First-principles data

HSE06 run on trigonal MnLi2N2 (space group P-3m1, trigonal), C_N, 4.17% C finished: calculated largest Eg near the Fermi energy = 1.272 eV, calculated HOMO-LUMO energy gap ΔEHL = 0.494 eV, net magnetic moment of the simulation cell (spin only) = 35 μ_B, largest on-site spin moment = 3.164 μ_B
r2SCAN run on Nb2Cd3Sb4 (space group P-43m) finished: cell volume per atom = 29 Å^3/atom
PBEsol run on Ba2YTaO6 (space group Fm-3m), (110) surface, 8.9 Å film finished: calculated band gap = 2.3 eV; vs experiment: bulk Ba2YTaO6 (Fm-3m): band gap 4.6 eV (powder, diffuse reflectance)
HSE06@PBE run on Ga2GeSiO7 (space group Cm) finished: calculated direct band gap = 4.233 eV
PBE run on monoclinic AlGaO3, (100) face, 17.5 Å film finished: ionization potential (IP) = 6.8 eV
PET-OMAD-S (machine-learned potential) run on trigonal SnO2 (space group P3_121, trigonal), (0001) face, 10.4 Å film finished: surface formation energy = 0.6 J m-2
PBE run on orthorhombic IrWO4 (space group Cmmm, orthorhombic), (100) face, 13.1 Å film finished: calculated band gap = 0.0 eV
HSE06@PBE run on Sn3ZnO4 (space group Pmm2), sheet, 2 layers (remark: doubtful) finished: ionization potential (IP) = 4.4 eV
r2SCAN run on monoclinic NiMn2Pt2CoFe2 (space group C2/m, monoclinic) finished: net magnetization = 2.1 Bohr magnetons per atom
PBE run on orthorhombic In2B (space group Pnnm, orthorhombic), (001) face, 7.6 Å film finished: near-Fermi-level density of states (DOS, window half-width ≈ 0.2 eV) = 0.284 states/eV per atom
PBEsol run on tetragonal AlGaP2 (space group I-42d, tetragonal), (110) face, 7.7 Å film finished: surface formation energy = 0.9 J m-2
r2SCAN+rVV10 run on monoclinic SnGeBi4Te8 (space group C2/m, monoclinic) finished: average interlayer spacing = 14.06 Å